First-principles data

formula, space group, case, functional, result, expt.
aluminium antimonate (AlSbO4), I4_1md, -, "r2SCAN, of the electrons alone, at long wavelengths", refractive index 1.915; birefringence 0.058, -
PbTe, R-3m, -, r2SCAN, volume 39.3 Å³/atom, PbTe (Fm-3m): volume 29.18 Å³/atom (diffraction)
InScBaBr6, P2_1, -, r2SCAN+rVV10, change of the mean refractive index with pressure 60.60 10⁻³ per GPa; largest acousto-optic figure of merit for longitudinal sound 140.4 10⁻¹⁵ s³/kg; largest Brillouin figure n⁷p²/ρv 1065.6 10⁻⁹ m² s/kg, -
SiSe2, I-42d, "gap: HSE06, wavelength: 589, thickness: 500", "an independent-particle absorption spectrum (r2SCAN+rVV10, shifted to HSE06's gap)", Abbe number 13.8, -
Sr2Mg11Cd6, R-3m, -, "r2SCAN, from the optical spectrum", plasma energy of the free electrons 4.11 eV, -
Al5AsO9, Cmc2_1, -, r2SCAN+rVV10, energy above competing phases 40 meV/atom, -
senarmontite (diantimony trioxide), -, -, r2SCAN, density 5.37 g/cm³; energy above competing phases -57 meV/atom; cohesive energy 4.13 eV/atom, density 5.58 g/cm³ (senarmontite); Sb2O3 (phase not stated): cohesive energy 4.14 eV per atom (heats of formation)
delafossite CuTaN2, R-3m, -, r2SCAN, energy of formation -0.70 eV/atom, -
Zn2CaAs2, P-3m1, -, r2SCAN+rVV10, "hole mass in the heaviest direction 0.56 mₑ; holes' distance to the next band at their edge 0.00 eV; electrons' least distance to the next band, among the states near their edge 0.68 eV; holes' least distance to the next band, among the states near their edge 0.00 eV; mean mass of the heavier carrier 0.33 mₑ; contrast between the electrons' and the holes' directions 4.9", -
cubic perovskite caesium calcium chloride, Pm-3m, -, time-dependent r2SCAN, main peak of electron energy loss by TDDFT 21.1 eV, -
CuSr2SbI2, R3m, -, r2SCAN+rVV10 with independent particles and HSE06's gap, electronic permittivity by independent particles 6.13; spread of the onset of absorption between polarisations 0.92 eV; limiting solar efficiency of a film 500 nm thick 14.4 %; absorption coefficient at 589 nm 6.07 per μm, -
Hf4N5, C2/m, -, PBE, net moment 0.00 μB/atom, -
LaBrCl2, P2_1/m, -, HSE06, theoretical band gap 5.15 eV, -
PbLa3H, Pm-3m, -, PBEsol, net moment 0.00 μB/atom, -
YB3O6, P-6c2, -, HSE06, theoretical band gap 6.05 eV, -
Bi2PbTe2, P-3m1, -, r2SCAN+rVV10, volume 34.6 Å³/atom, -
CuTiP, P4/nmm, -, r2SCAN, net moment 0.00 μB/atom, -
WVLiO6, R3, -, r2SCAN+rVV10, net moment 0.00 μB/atom, -
Al16Rh7Li6, Fm-3m, -, r2SCAN, width of the hyperbolic range of photon energy 0.00 eV; chroma C* 18; lightness L* 72; redness a* 13; yellowness b* 13; least plasma energy over polarisations 3.21 eV, -
CoBa2S3, Pnma, -, r2SCAN, largest atomic moment 2.28 μB; magnetisation 0.00 T; lead of parallel spins over the best other order -38 meV per magnetic atom, -
YThSbTe, P4/mmm, -, "phonons alone in r2SCAN, at 300 K", mean free path of electrons at 300 K in r2SCAN 4.3 nm, -
AgCuO2, C2/m, -, r2SCAN+rVV10, energy of formation -0.52 eV/atom, -
RuTiB, P-62m, -, "PET-OMAD, quasi-harmonic to first order (on a structure that the potential relaxed and DFT didn't)", mean linear thermal expansion at 300 K by a learned potential 8.5 10⁻⁶/K; mean linear thermal expansion from 300 to 1000 K by a learned potential 9.7 10⁻⁶/K; mean Grüneisen parameter at 300 K by a learned potential 1.94; thermal expansion along a at 300 K by a learned potential 6.5 10⁻⁶/K; thermal expansion along b at 300 K by a learned potential 6.5 10⁻⁶/K; thermal expansion along c at 300 K by a learned potential 12.4 10⁻⁶/K, -
Ba3Lu4P6O24, P2_1, -, r2SCAN, static permittivity 10.0, -
GeNbS4, Amm2, -, r2SCAN, net moment 0.00 μB/atom, -
KNb2B2O2, R-3m, -, isotropic Eliashberg theory in r2SCAN, superconducting temperature by isotropic Eliashberg theory in r2SCAN 0.1 K, -
alpha-titanium nitride iodide, Pmmn, -, r2SCAN, energy of formation -1.35 eV/atom, -
LiIn4F5, I4/m, -, r2SCAN, net moment 0.00 μB/atom, -
tungsten dioxydichloride (WO2Cl2), Fmm2, -, r2SCAN+rVV10, "hole mass in the heaviest direction 4.80 mₑ; holes' distance to the next band at their edge 0.42 eV; electrons' least distance to the next band, among the states near their edge 0.01 eV; holes' least distance to the next band, among the states near their edge 0.02 eV; distance from the electrons' edge to the other spin's 0.00 eV; distance from the holes' edge to the other spin's 0.00 eV", -
Th2GeP, R-3m, -, PBEsol, energy of formation -1.15 eV/atom, -
NbSnHTe, R3m, -, r2SCAN, theoretical band gap 0.00 eV, -
Mg4BaSi2, P4_2/mnm, -, r2SCAN, volume 23.8 Å³/atom, -